- BeGeN2 (Pmc21), carriers: holes: HSE06 with spin-orbit coupling where it matters, averaged at 300 K, over all directions HSE06 mean hole effective mass m_h* 0.99 m_0
- L10 NiPt: DFT (r2SCAN) crystal density 16.06 g/cm³, energy relative to competing phases -14 meV atom⁻¹, E_coh 5.27 eV/atom, DOS at E_F 1.00 per eV per atom
- HgIn2TiS6 (I41/amd): r²SCAN+rVV10 enthalpy of formation -0.83 eV/atom
- Mg2ZnTeO6 (Pna21), ion: Mn2+, site: Zn: a hybrid's calculation of manganese's light (HSE06 ΔSCF on r²SCAN+U's structure, scaled to measurement) Mn²⁺ emission energy 2.23 eV
- MnFe5Co6 (Immm): DFT (r2SCAN) maximum local magnetic moment 3.39 μB, J_s 2.42 T, magnitude of the spin polarization at the Fermi level 45 %, energy gain of the FM state over the most stable alternative spin configuration 127 meV per magnetic atom
- ζ′-Ag2Ga, (10-10) slab: DFT (r2SCAN) γ_surf 0.87 J/m²
- Na3SeS2 (P-62m), (11-22) slab: r²SCAN+rVV10 γ_surf 0.41 J/m²
- GeP2N4 (Pna21): hybrid DFT (HSE06) theoretical minimum vertical gap between the valence and conduction bands 4.27 eV, theoretical energy gap including spin-orbit interaction 4.09 eV
- BaBiO3 (Pnnm): DFT (r2SCAN) magnetization M 0.00 μB per atom
- AgBiCu15Ga8Al7Te32 (P1): HSEsol enthalpy of formation -0.40 eV/atom
- HfCo15Ga16 (Fm-3m): DFT (r2SCAN) maximum local magnetic moment 1.20 μB, J_s 0.06 T, magnitude of the spin polarization at the Fermi level 8 %
- Mg3Be10N8 (P-3m1): DFT (r2SCAN) crystal density 2.87 g/cm³, E_coh 4.90 eV/atom